Computed values

Task: estimate the r2SCAN result for ZrGe₂O₆ (P-31m, trigonal).
Answer: unit-cell edge length a 4.871 Å, lattice constant c 4.579 Å, theoretical density 5.868 g/cm^3 and mean nearest-neighbour distance 1.915 Å

Q: What does r2SCAN give for NbGaBa₂O₆ (Fm-3m, cubic) (-1.5% isotropic strain within the (111) plane)?
A: The static relative permittivity is 28.0.

Task: estimate the PBEsol result for YAu5 (P6/mmm) (on the lattice of YZn5).
Answer: ρλ product along [001] 8.038 10⁻¹⁶ Ω m²

Q: What does PBEsol give for Y₄As₃N (Pm-3m, cubic)?
A: The V/N is 21.6 A^3/atom.

Q: What does r2SCAN give for TeO3 (R-3c) (-1.5% biaxial strain in the (11-20) plane)?
A: The static relative permittivity is 12.4.

Q: What does PBEsol give for Ga₄As₂BiP (I-4, tetragonal) (+1.6% isotropic strain within the (110) plane)?
A: The elastic strain energy is 4.957 meV/atom and the mean in-plane stress (negative in compression) is 2.057 GPa.

Q: What does HSE06 give for Pb₂Mn (I4/mcm, tetragonal) (remark: not the ground state)?
A: The formation energy is 0.06 eV/atom.

Task: estimate the r2SCAN result for Al₂S₂Te (I4₁md, tetragonal) (in the Ga₂S₂Te lattice).
Answer: calculated smallest direct gap 3.292 eV

Task: estimate the PBEsol result for rocksalt InN (-1.6% isotropic strain within the (110) plane).
Answer: V/N 12.3 A^3/atom
Experimentally, unstrained InN (P63mc) has a volume of 15.39 Å³/atom (diffraction).

Q: What does r2SCAN give for PtRuCaSi₂ (I-4m2, tetragonal)?
A: The average DOS within approximately ±0.2 eV of the Fermi level is 0.286 states/eV per atom, the free-carrier plasma energy averaged over all directions is 4.400 eV, the unscreened plasma energy in the basal plane is 4.114 eV, the intraband plasma energy for polarisation parallel to the c axis is 4.923 eV, the direction-averaged ρλ is 17.05 10⁻¹⁶ Ω m² and the bulk resistivity × MFP, basal plane is 19.06 10⁻¹⁶ Ω m².

Q: What does r2SCAN+SOC give for In₂B₂PSbAs₂ (Pm, monoclinic)?
A: The formation energy is 0.16 eV/atom.

Q: What does r2SCAN give for Ir₂C (Pnnm, orthorhombic)?
A: The theoretical density is 18.20 g/cm^3, the mean nearest-neighbour distance is 2.033 Å, the unit-cell edge length a is 4.705 Å, the unit-cell parameter b is 4.821 Å, the lattice constant c is 3.189 Å and the Ir-site bond length averaged over the 3 nearest neighbours is 2.089 Å.